| Crystal | Space group | System | Method | Remark | Result | experiment |
|---|---|---|---|---|---|---|
| CaAuPb (101) surface | Pnma | same facet, different termination | r²SCAN | - | work function 4.1 eV | - |
| monoclinic ScOF | P2_1/c | - | r2SCAN+rVV10 | - | formation energy -4.1 eV/atom | - |
| TbTh2Al7 | Cmmm | - | r²SCAN | 4f moments left out | net magnetic moment 0.0 μB/atom | - |
| Al2O3: the α-Al2O3(0001) surface with 2 Al and 2 F added, and 1 O removed, structure 917408 | - | - | Our DFT code (PBEsol) | - | energy from the start 0.54 eV | - |
| fourfold vacancy beside Si in HfO2 at Δμ(O) = −2 eV | - | - | VASP (PBEsol, Makov-Payne) | - | optical depth of the first electron 2.47 eV; correlation energy U -0.235 eV | - |
| HgSO4 | Pmn2_1 | - | HSE06+D3 | - | calculated least direct gap 3.87 eV; density 6.50 g/cm³; energy above competing phases -75 meV/atom | density 6.47 g/cm³ (orthorhombic, 298 K) |
| Y2CuO2Cl3 (0001) surface | P3m1 | - | r2SCAN+rVV10 | - | surface energy 0.1 J/m2 | - |
| Th3Ni3Sb4 | I-43d | - | r2SCAN+rVV10 | - | formation energy -1.0 eV/atom | - |
| FePdSb | P4/nmm | - | r²SCAN | - | largest atomic moment 3.04 μB; magnetisation 0.66 T; size of the spin polarisation at Fermi level 44 %; lead of parallel spins over the best other order 5 meV per magnetic atom | - |
| 10^19.95 cm⁻³ Ga-doped Ge–37 at.% Si grown at a temperature of 800 °C | - | - | HSE (25% exact exchange in Si, 33% in Ge) defect energies in mass action | - | log10 of the holes per cm³ 19.95; log10 of the solubility per cm³ 20.31; supersaturation -0.187 eV | - |
| 0.5-µm-thick AlIn3As4 layer doped at 1 × 10¹⁵ cm⁻³ | - | - | band-to-band tunnelling in the simulated diode, from HSE06-matched PBE bands | - | log10 of the tunnelling current at breakdown -1.81 A/cm² | - |
| Pb5Cr2V2O16 | C2 | - | HSE06 | - | calculated least direct gap 3.35 eV | - |
| ThAl2 | Fd-3m | - | r²SCAN | - | volume 22 Å³/atom | ThAl2 (P6/mmm): volume 23.13 Å³/atom (diffraction) |
| rocksalt KF (100) surface | - | - | r2SCAN+rVV10 | - | surface energy 0.3 J/m2 | - |
| Sr3B2N4 | Pm-3m | - | r²SCAN | - | formation energy -1.3 eV/atom | - |
| LaAuAl3 (112) surface | I4mm | - | PBE | - | surface energy 1.1 J/m2 | - |